First-principles data

crystal	space group	case	method	result	lab value
BaLaTi2O6	P4/mmm	at 15 GPa	r2SCAN	D(E) averaged from about 0.2 eV below to about 0.2 eV above EF 0.246 states/eV per atom	-
iron monoboride (FeB)	Cmcm	uniaxial [010] strain of +1.5%, laterally clamped	r²SCAN-L	D(E) averaged from about 0.2 eV below to about 0.2 eV above EF 0.699 states/eV per atom; mean magnitude of the group velocity on the Fermi surface 3.033 10⁵ m/s; DOS spin polarization near EF -43.18 %; maximum site-projected spin moment 1.556 μ_B	unstrained FeB (Pnma): ordered moment = 1.1 μB (for Fe, 4 K, magnetisation)
CoPtTi6	I4/mmm	-	HSE03	D(E) averaged from about 0.2 eV below to about 0.2 eV above EF 0.916 states/eV per atom	-
LaSi2Zn	P21/m	-0.75% axial strain in the [100] direction	PBEsol	D(E) averaged from about 0.2 eV below to about 0.2 eV above EF 0.362 states/eV per atom; E(ε) − E(0) 0.327 meV per atom; σ (uniaxial, tension positive) -0.716 GPa	-
CuPd5	Cmmm	-0.75% isotropic strain within the (001) plane	PBEsol	D(E) averaged from about 0.2 eV below to about 0.2 eV above EF 1.380 states/eV per atom; E(ε) − E(0) 1.082 meV per atom; average in-plane stress (σxx + σyy)/2 (tensile > 0) -1.380 GPa	-
Ir5Ta	C2/m	-	PBEsol	D(E) averaged from about 0.2 eV below to about 0.2 eV above EF 0.862 states/eV per atom; G_VRH 208.7 GPa; Hill-averaged Young's modulus 524.2 GPa; ν (Hill average) 0.256; speed of sound (longitudinal, polycrystalline) 5.405 km/s; transverse wave speed cT in a polycrystalline solid 3.095 km/s	-
Rh7Al	Fm-3m	-	LDA	D(E) averaged from about 0.2 eV below to about 0.2 eV above EF 0.989 states/eV per atom	-
AlWTiHf2N5	Imm2	-	HLE17	D(E) averaged from about 0.2 eV below to about 0.2 eV above EF 0.436 states/eV per atom	-
CrGa2Ir2NiTi2	P-4m2	-	PBEsol+SOC	D(E) averaged from about 0.2 eV below to about 0.2 eV above EF 0.555 states/eV per atom; maximum site-projected spin moment 1.407 μ_B; maximum absolute m_orb over all atomic sites 0.032 μ_B	-
GeMn3	Pm-3n	constrained to the Mo3Ge lattice	rev-vdW-DF2	D(E) averaged from about 0.2 eV below to about 0.2 eV above EF 1.229 states/eV per atom; DOS spin polarization near EF -30.45 %; maximum site-projected spin moment 3.181 μ_B	unstrained GeMn3 (D0_19, P63/mmc): ordered moment = 2.4 μB (for Mn, 77 K, composition Mn3.4Ge)
Sc3S2	R-3m	-4.5% biaxial strain in the (10-10) plane, other dimensions held	LDA	D(E) averaged from about 0.2 eV below to about 0.2 eV above EF 0.927 states/eV per atom	-
Ag2Al3CuMo2	P4mm	-	LDA	D(E) averaged from about 0.2 eV below to about 0.2 eV above EF 0.531 states/eV per atom	-
Ba2PtFeZn6	Fm-3m	at 4 GPa	MGGAC	D(E) averaged from about 0.2 eV below to about 0.2 eV above EF 0.460 states/eV per atom	-
AuY4Zn	P4/mmm	+1.2% isotropic strain within the (001) plane	BEEF-vdW	D(E) averaged from about 0.2 eV below to about 0.2 eV above EF 1.614 states/eV per atom; E(ε) − E(0) 2.035 meV per atom; average in-plane stress (σxx + σyy)/2 (tensile > 0) 0.874 GPa	-
CuRhSn3	I4mm	constrained to the RhCuAl3 lattice	PBEsol	D(E) averaged from about 0.2 eV below to about 0.2 eV above EF 0.470 states/eV per atom	-
Zr2I4BrCl	Pm	at 6 GPa	SCAN	D(E) averaged from about 0.2 eV below to about 0.2 eV above EF 0.353 states/eV per atom	-